| Compound | Space group | Case | Method | Remark | Result | experimental value |
|---|---|---|---|---|---|---|
| TiNb₃C₂N₂ | I4/mmm | - | DFT (PBEsol) | - | second-order elastic constant C33 693.0 GPa; second-order elastic constant C44 157.0 GPa; Poisson's ratio νH in the Hill approximation 0.242; longitudinal wave velocity of the polycrystalline aggregate 8.822 km s⁻¹; vt (polycrystal) 5.144 km s⁻¹; Debye characteristic temperature from elastic data 776.0 K | - |
| Fr₄OCl₂ | - | film with its surfaces parallel to the (100) planes, ≈14-Å-thick layer, indices in the ordered crystal's lattice basis | DFT (PBEsol) | - | ionization potential (IP) 2.18 eV | - |
| Ga₂Al₃InN₆ (gallium aluminum indium nitride) | P1 | - | DFT (r2SCAN) | - | calculated band gap Eg 2.66 eV | - |
| Ge₆SnTe₈ | R3̄ | two-dimensional crystal, number of layers: 2 | hybrid DFT (HSE06) | - | ionization potential (IP) 5.31 eV | - |
| Cs₂Ga₂As₂O(110) | C2/m | d_slab = 3.8 Å | HISS+SOC | - | ionization potential (IP) 3.63 eV | - |
| BaSr₂Te₃ (barium strontium telluride) | C2/c | - | DFT (PBEsol) | - | orientationally averaged electronic relative permittivity εr,∞ 6.248; n_avg (long-wavelength limit, mean over directions) 2.499 | - |
| monoclinic V6C5 | C2/m | - | DFT (PBEsol) | - | volume 9.5 Å^3/atom | V6C5 (P3112): volume = 9.79 Å³/atom (diffraction) |
| Heusler Co₂MnGa | Fm3̄m | Sb_Mn, 1 of 8 replaced | DFT (r2SCAN) | - | ΔE_sub 1.19 eV | - |
| intermetallic Hf₄NiSn | P4/mcc | Ge_Sn, 1 of 4 replaced | r²SCAN+SOC | doubtful: it includes the strain energy of another functional's geometry | ΔE_sub -1.03 eV | - |
| intermetallic Hf₆CuZn₅ | Immm | - | DFT (r2SCAN) | - | density of states within about 0.4 eV of the Fermi energy 0.623 states/eV per atom | - |
| La3NOS2 | C2/m | - | DFT (r2SCAN) | - | lattice parameter a 15.88 Å; b 4.091 Å; unit cell dimension c 10.06 Å | - |
| Fe3Co5 | R-3m | neutral Co vacancy (next to 8 Co), 32-atom cell | PBEsol+DMFT | - | largest persistent d-electron local moment in the paramagnet 2.440 μ_B; largest unscreened (instantaneous) d-shell local moment 2.697 μ_B | - |